Simulation summary

When Al2OsFe2Si3 in P-1 (temperature: 300) is calculated with Boltzmann equation in PET-MAD, on a structure that the potential relaxed and DFT didn't, the off-diagonal share of the lattice thermal conductivity at room temperature in an MLIP-based BTE calculation is 4.00 %, the relative weight of the four-phonon channel in the scattering of phonons that carry heat, from MLIP-based Boltzmann transport at room temperature is 3.0 %, the MFP below which phonons contribute 50% of κ_lat at room temperature (ML potential, BTE) is 53.1 nm, the MLIP lattice thermal conductivity in the a direction at room temperature from the phonon BTE is 8.05 W/(m K), the BTE-calculated LTC along the b axis at room temperature using a machine-learning force field (MLFF) is 8.20 W/(m K) and the lattice thermal conductivity along the c axis at room temperature (BTE, MLIP) is 7.34 W/(m K). We ran Boltzmann equation in PET-MAD, on a structure that the potential relaxed and DFT didn't on zircon-type tantalum borate (temperature: 300, grain: 20) and found that its off-diagonal share of the lattice thermal conductivity at room temperature in an MLIP-based BTE calculation is 1.15 %, its relative weight of the four-phonon channel in the scattering of phonons that carry heat, from MLIP-based Boltzmann transport at room temperature is 2.9 %, its MFP below which phonons contribute 50% of κ_lat at room temperature (ML potential, BTE) is 174.6 nm, its MLIP lattice thermal conductivity in the a direction at room temperature from the phonon BTE is 37.38 W/(m K), its BTE-calculated LTC along the b axis at room temperature using a machine-learning force field (MLFF) is 37.38 W/(m K) and its lattice thermal conductivity along the c axis at room temperature (BTE, MLIP) is 46.56 W/(m K). We ran Boltzmann equation in PET-MAD, on a structure that the potential relaxed and DFT didn't on CaK6Cl8 in Fm-3m (temperature: 300) and found that its off-diagonal share of the lattice thermal conductivity at room temperature in an MLIP-based BTE calculation is 20.71 %, its relative weight of the four-phonon channel in the scattering of phonons that carry heat, from MLIP-based Boltzmann transport at room temperature is 15.2 %, its MFP below which phonons contribute 50% of κ_lat at room temperature (ML potential, BTE) is 9.0 nm, its MLIP lattice thermal conductivity in the a direction at room temperature from the phonon BTE is 1.40 W/(m K), its BTE-calculated LTC along the b axis at room temperature using a machine-learning force field (MLFF) is 1.40 W/(m K) and its lattice thermal conductivity along the c axis at room temperature (BTE, MLIP) is 1.40 W/(m K). When MoNbInTe4 in Pbcm (temperature: 300) is calculated with Boltzmann equation in PET-MAD, on a structure that the potential relaxed and DFT didn't, the off-diagonal share of the lattice thermal conductivity at room temperature in an MLIP-based BTE calculation is 6.71 %, the relative weight of the four-phonon channel in the scattering of phonons that carry heat, from MLIP-based Boltzmann transport at room temperature is 10.9 %, the MFP below which phonons contribute 50% of κ_lat at room temperature (ML potential, BTE) is 14.4 nm, the MLIP lattice thermal conductivity in the a direction at room temperature from the phonon BTE is 2.47 W/(m K), the BTE-calculated LTC along the b axis at room temperature using a machine-learning force field (MLFF) is 0.37 W/(m K) and the lattice thermal conductivity along the c axis at room temperature (BTE, MLIP) is 2.08 W/(m K). We ran Boltzmann equation in PET-MAD, on a structure that the potential relaxed and DFT didn't on Be4TeO7 in P6_3mc (temperature: 300) and found that its off-diagonal share of the lattice thermal conductivity at room temperature in an MLIP-based BTE calculation is 0.55 %, its relative weight of the four-phonon channel in the scattering of phonons that carry heat, from MLIP-based Boltzmann transport at room temperature is 2.2 %, its MFP below which phonons contribute 50% of κ_lat at room temperature (ML potential, BTE) is 194.8 nm, its MLIP lattice thermal conductivity in the a direction at room temperature from the phonon BTE is 60.76 W/(m K), its BTE-calculated LTC along the b axis at room temperature using a machine-learning force field (MLFF) is 60.76 W/(m K) and its lattice thermal conductivity along the c axis at room temperature (BTE, MLIP) is 48.34 W/(m K). We ran Boltzmann equation in PET-MAD, on a structure that the potential relaxed and DFT didn't on Pt4Cu2AgB3S10 in P222_1 (temperature: 300) and found that its off-diagonal share of the lattice thermal conductivity at room temperature in an MLIP-based BTE calculation is 3.74 %, its relative weight of the four-phonon channel in the scattering of phonons that carry heat, from MLIP-based Boltzmann transport at room temperature is 8.4 %, its MFP below which phonons contribute 50% of κ_lat at room temperature (ML potential, BTE) is 102.0 nm, its MLIP lattice thermal conductivity in the a direction at room temperature from the phonon BTE is 10.32 W/(m K), its BTE-calculated LTC along the b axis at room temperature using a machine-learning force field (MLFF) is 4.26 W/(m K) and its lattice thermal conductivity along the c axis at room temperature (BTE, MLIP) is 10.85 W/(m K). When CdCuAgO4 in C2/c (temperature: 300) is calculated with Boltzmann equation in PET-MAD, on a structure that the potential relaxed and DFT didn't, the off-diagonal share of the lattice thermal conductivity at room temperature in an MLIP-based BTE calculation is 5.09 %, the relative weight of the four-phonon channel in the scattering of phonons that carry heat, from MLIP-based Boltzmann transport at room temperature is 6.9 %, the MFP below which phonons contribute 50% of κ_lat at room temperature (ML potential, BTE) is 39.3 nm, the MLIP lattice thermal conductivity in the a direction at room temperature from the phonon BTE is 5.92 W/(m K), the BTE-calculated LTC along the b axis at room temperature using a machine-learning force field (MLFF) is 6.38 W/(m K) and the lattice thermal conductivity along the c axis at room temperature (BTE, MLIP) is 6.05 W/(m K). We ran Boltzmann equation in PET-OMat, on a structure that the potential relaxed and DFT didn't on MnPb2O4 in Pbam (temperature: 300) and found that its off-diagonal share of the lattice thermal conductivity at room temperature in an MLIP-based BTE calculation is 17.00 %, its relative weight of the four-phonon channel in the scattering of phonons that carry heat, from MLIP-based Boltzmann transport at room temperature is 14.0 %, its MFP below which phonons contribute 50% of κ_lat at room temperature (ML potential, BTE) is 6.3 nm, its MLIP lattice thermal conductivity in the a direction at room temperature from the phonon BTE is 1.43 W/(m K), its BTE-calculated LTC along the b axis at room temperature using a machine-learning force field (MLFF) is 1.34 W/(m K) and its lattice thermal conductivity along the c axis at room temperature (BTE, MLIP) is 3.09 W/(m K). We ran Boltzmann equation in PET-MAD, on a structure that the potential relaxed and DFT didn't on CdTlSbS3 in Pmn2_1 (temperature: 300) and found that its off-diagonal share of the lattice thermal conductivity at room temperature in an MLIP-based BTE calculation is 30.00 %, its relative weight of the four-phonon channel in the scattering of phonons that carry heat, from MLIP-based Boltzmann transport at room temperature is 14.7 %, its MFP below which phonons contribute 50% of κ_lat at room temperature (ML potential, BTE) is 12.6 nm, its MLIP lattice thermal conductivity in the a direction at room temperature from the phonon BTE is 0.55 W/(m K), its BTE-calculated LTC along the b axis at room temperature using a machine-learning force field (MLFF) is 0.32 W/(m K) and its lattice thermal conductivity along the c axis at room temperature (BTE, MLIP) is 0.45 W/(m K). When GaAl3N4 in P-43m (temperature: 300, grain: 20) is calculated with Boltzmann equation in PET-MAD, on a structure that the potential relaxed and DFT didn't, the off-diagonal share of the lattice thermal conductivity at room temperature in an MLIP-based BTE calculation is 0.80 %, the relative weight of the four-phonon channel in the scattering of phonons that carry heat, from MLIP-based Boltzmann transport at room temperature is 1.8 %, the MFP below which phonons contribute 50% of κ_lat at room temperature (ML potential, BTE) is 218.9 nm, the MLIP lattice thermal conductivity in the a direction at room temperature from the phonon BTE is 119.57 W/(m K), the BTE-calculated LTC along the b axis at room temperature using a machine-learning force field (MLFF) is 119.57 W/(m K) and the lattice thermal conductivity along the c axis at room temperature (BTE, MLIP) is 119.57 W/(m K). When Mg3Sb2 (P-3m1) is measured, the thermal conductivity is 1.55 W/(m K) (single crystal, in the basal plane, steady state below 300 K). When magnesium antimonide (Mg3Sb2) in C2/m (temperature: 300) is calculated with Boltzmann equation in PET-MAD, on a structure that the potential relaxed and DFT didn't, the off-diagonal share of the lattice thermal conductivity at room temperature in an MLIP-based BTE calculation is 45.06 %, the relative weight of the four-phonon channel in the scattering of phonons that carry heat, from MLIP-based Boltzmann transport at room temperature is 9.6 %, the MFP below which phonons contribute 50% of κ_lat at room temperature (ML potential, BTE) is 7.5 nm, the MLIP lattice thermal conductivity in the a direction at room temperature from the phonon BTE is 0.67 W/(m K) and the BTE-calculated LTC along the b axis at room temperature using a machine-learning force field (MLFF) is 0.76 W/(m K). When Be6GeO8 in F-43m (temperature: 300) is calculated with Boltzmann equation in PET-MAD, on a structure that the potential relaxed and DFT didn't, the off-diagonal share of the lattice thermal conductivity at room temperature in an MLIP-based BTE calculation is 3.39 %, the relative weight of the four-phonon channel in the scattering of phonons that carry heat, from MLIP-based Boltzmann transport at room temperature is 2.4 %, the MFP below which phonons contribute 50% of κ_lat at room temperature (ML potential, BTE) is 44.1 nm, the MLIP lattice thermal conductivity in the a direction at room temperature from the phonon BTE is 21.14 W/(m K), the BTE-calculated LTC along the b axis at room temperature using a machine-learning force field (MLFF) is 21.14 W/(m K) and the lattice thermal conductivity along the c axis at room temperature (BTE, MLIP) is 21.14 W/(m K).